Simulation summary

| Crystal | Space group | System | Theory | Volume [Å³ per atom] | expt. |
|---|---|---|---|---|---|
| Ba3SrTa2O9 | #164 | +2.4% biaxial strain parallel to (10-10) | PBEsol | 16 | unstrained Ba3SrTa2O9 (P63/mmc): volume = 16.34 Å³/atom (diffraction) |
| RaPdCl6 | #166 | - | r2SCAN | 27 | - |